compound; space group; case; theory; remark; result; expt.
GeSiO4; Cmmm; +0.75% biaxial strain in the (001) plane; GGA-PBE; -; "cell length a 6.190 angstrom; b-axis lattice constant 6.254 angstrom; unit-cell parameter c 2.797 angstrom; theoretical density 5.051 g/cm^3; mean distance to the closest neighbouring atom 1.834 angstrom; shortest O–neighbor distance in the first coordination shell 1.813 angstrom"; -
YLuO₃; P3m1; biaxially strained by -1% in the (0001) plane; GGA-PBEsol; -; "cell length a 3.547 angstrom; unit-cell parameter c 5.779 angstrom; theoretical density 8.223 g/cm^3; mean distance to the closest neighbouring atom 2.209 angstrom; shortest Lu–neighbor distance in the first coordination shell 2.117 angstrom; perpendicular strain ε_⊥ along the (0001) normal 1.105 %"; -
calcite-type sodium nitrate; -; biaxially strained by +0.75% in the (0001) plane; GGA-PBEsol; -; "cell length a 5.151 angstrom; unit-cell parameter c 16.31 angstrom; theoretical density 2.260 g/cm^3; mean distance to the closest neighbouring atom 1.490 angstrom; shortest O–neighbor distance in the first coordination shell 1.261 angstrom; longest O–X distance (X = first-shell neighbor) 1.261 angstrom"; "unstrained NaNO3 (R-3c): density 2.3 g/cm³ (298 K); unstrained NaNO3 (calcite type, R-3c): a = 5.07, c = 16.81 Å (single crystal, Laue X-ray diffraction)"
ordered SnS₀.₅Se₀.₅; R3̄m; -; GGA-PBEsol; -; "cell length a 4.131 angstrom; unit-cell parameter c 20.19 angstrom; theoretical density 5.817 g/cm^3; mean distance to the closest neighbouring atom 2.899 angstrom"; -
Zr4Nb2C3N3; P-3m1; P-3m1 order with 33% unlike pairs; GGA-PBEsol; -; "cell length a 3.211 angstrom; unit-cell parameter c 15.75 angstrom; theoretical density 7.423 g/cm^3; mean distance to the closest neighbouring atom 2.256 angstrom"; -
ordered Cd₀.₅Zn₀.₅Se; P4̄m2; -; GGA-PBEsol; -; "cell length a 4.119 angstrom; unit-cell parameter c 5.905 angstrom; theoretical density 5.565 g/cm^3; mean distance to the closest neighbouring atom 2.497 angstrom; shortest Cd–X distance (X any atom) 2.615 angstrom"; -
Co₂NiGe₂; P3m1; -; LDA; -; "cell length a 3.827 angstrom; unit-cell parameter c 4.792 angstrom; theoretical density 8.792 g/cm^3; mean distance to the closest neighbouring atom 2.307 angstrom"; -
ordered Sn₀.₁₂₅Ge₀.₂₅Si₀.₆₂₅; R3m; -; GGA-PBE; -; "cell length a 4.015 angstrom; unit-cell parameter c 39.46 angstrom; theoretical density 3.656 g/cm^3; mean distance to the closest neighbouring atom 2.411 angstrom"; -
ZrMnO₃; R3̄; uniaxial [11̄00] strain of +0.8%; GGA-PBEsol; -; "cell length a 5.421 angstrom; unit-cell parameter c 14.21 angstrom; theoretical density 5.380 g/cm^3; mean distance to the closest neighbouring atom 2.052 angstrom; shortest Zr–neighbor distance in the first coordination shell 2.038 angstrom; longest Zr–X distance (X = first-shell neighbor) 2.188 angstrom"; -
Ni₃GeSi₂; Pm; uniaxial [001] strain of -1%; r²SCAN; -; "cell length a 5.694 angstrom; b-axis lattice constant 3.167 angstrom; unit-cell parameter c 7.908 angstrom; theoretical density 7.104 g/cm^3; mean distance to the closest neighbouring atom 2.327 angstrom; shortest Ni–neighbor distance in the first coordination shell 2.295 angstrom"; -
Cu3Au-type Pt₃Mn; -; P = 1.5 GPa; GGA-PBE; -; "cell length a 3.919 angstrom; theoretical density 17.66 g/cm^3; mean distance to the closest neighbouring atom 2.771 angstrom; shortest Mn–neighbor distance in the first coordination shell 2.771 angstrom; longest Mn–X distance (X = first-shell neighbor) 2.771 angstrom; relative volume change -0.686 %"; Pt3Mn (Pm-3m) at ambient pressure: a = 3.897 Å (diffraction)
magnesium germanium nitride (MgGeN₂); P3m1; P = 8 GPa; GGA-PBEsol; -; "cell length a 3.155 angstrom; unit-cell parameter c 5.279 angstrom; theoretical density 4.561 g/cm^3; mean distance to the closest neighbouring atom 1.852 angstrom; longest N–X distance (X = first-shell neighbor) 2.090 angstrom; relative volume change -4.994 %"; MgGeN2 (Pna21) at ambient pressure: density 4.41 g/cm³ (X-ray density, X-ray powder diffraction)
Bi₃SbTe₆; Pm; -; r2SCAN+D3(BJ); -; "cell length a 7.565 angstrom; b-axis lattice constant 4.363 angstrom; unit-cell parameter c 10.74 angstrom; theoretical density 7.293 g/cm^3; mean distance to the closest neighbouring atom 3.059 angstrom; β (conventional cell) 103.5 degrees"; -
GaAuHf; P6̄m2; biaxially strained by +3% in the (0001) plane; GGA-PBE; -; "cell length a 4.615 angstrom; unit-cell parameter c 6.161 angstrom; theoretical density 13.01 g/cm^3; mean distance to the closest neighbouring atom 2.794 angstrom; shortest Ga–neighbor distance in the first coordination shell 2.667 angstrom; longest Ga–X distance (X = first-shell neighbor) 2.667 angstrom"; -
Sn₄CuAuNi₂; P2/m; -; GGA-PBEsol; -; "cell length a 5.164 angstrom; b-axis lattice constant 4.055 angstrom; unit-cell parameter c 7.029 angstrom; theoretical density 9.621 g/cm^3; mean distance to the closest neighbouring atom 2.571 angstrom; β (conventional cell) 90.14 degrees"; -
AlY₃As₄; P3m1; P = 8 GPa; GGA-PBE; doubtful: the cell's symmetry or starting geometry may have kept it from a lower structure; "cell length a 4.647 angstrom; unit-cell parameter c 11.02 angstrom; theoretical density 4.782 g/cm^3; mean distance to the closest neighbouring atom 2.672 angstrom; average nearest-neighbor distance at the 5-coordinate Al site 2.671 angstrom"; -